Computed values

DFT (r2SCAN) gives BaBi₂Mg₂(10-12) [P-3m1, trigonal] a surface energy of 0.51 J/m2.

the study of doping limits (r2SCAN, against HSE06's band edges) predicts that BaSrCaIn6O12 [P-6] has a n-type doping limit below the conduction-band bottom of 1.38 eV and a p-type doping limit above the valence-band top of 1.55 eV.

r2SCAN+rVV10 gives O3-NaO₂Sc(10-17) [R-3m, rhombohedral] a surface energy of 1.18 J/m2.

r2SCAN+rVV10 gives BaCuScTe₃ [Cmcm, orthorhombic] a volume of 29.0 Å³/atom.

DFT (r2SCAN) predicts that Ga₂₁Ho₄Ni₁₀ [C2/m, monoclinic] has a volume of 15.0 Å³/atom. Experiment gives Ga21Ho4Ni10 (C2/m) a volume of 15.07 Å³/atom (diffraction).

DFT (r2SCAN) predicts that a single lithium impurity atom in Co₂FeMn [P4/mmm, tetragonal] has a heat of solution of Li of 1.16 eV, a heat of solution of Li at saturation of 1.16 eV and a change of volume by one atom of Li of 0.6 Å³.

DFT (r2SCAN) predicts that AsNbSi [P4/nmm, tetragonal] has an energy of formation of -0.64 eV/atom.

r2SCAN+rVV10 gives Cu₂Sc₇Te₂ [Imm2, orthorhombic] a bulk modulus of 76 GPa.

DFT (r2SCAN) predicts that SrAg2Se2 [P-3m1] has an electronic permittivity by r2SCAN of 7.03.

a fit to the RPA's screening (on r2SCAN's bands) gives chalcopyrite silver gallium selenide [I-42d, tetragonal] an inverse range of the screening of 1.21 Å⁻¹.

DFT (r2SCAN) gives Mg₅Sc [P-62m, hexagonal] a volume of 22.9 Å³/atom.

HSEsol gives GaLa₃Se₆ [Cmc2₁, orthorhombic] an energy of formation of -1.90 eV/atom.

DFT (r2SCAN) gives AsCaI(001) [P2₁/m, monoclinic] an ionization energy of 4.62 eV.

r2SCAN+rVV10 predicts that Ag16ZnGa8Al7Te32 [I-4] has a computed band gap of 0.00 eV.

r2SCAN+rVV10 predicts that CuNaS₂ [P2₁/c, monoclinic] has a computed band gap of 0.90 eV.

DFT (r2SCAN) predicts that HeHf₂Lu₂O₇ [Fd-3m, cubic] has an energy of formation of -3.31 eV/atom.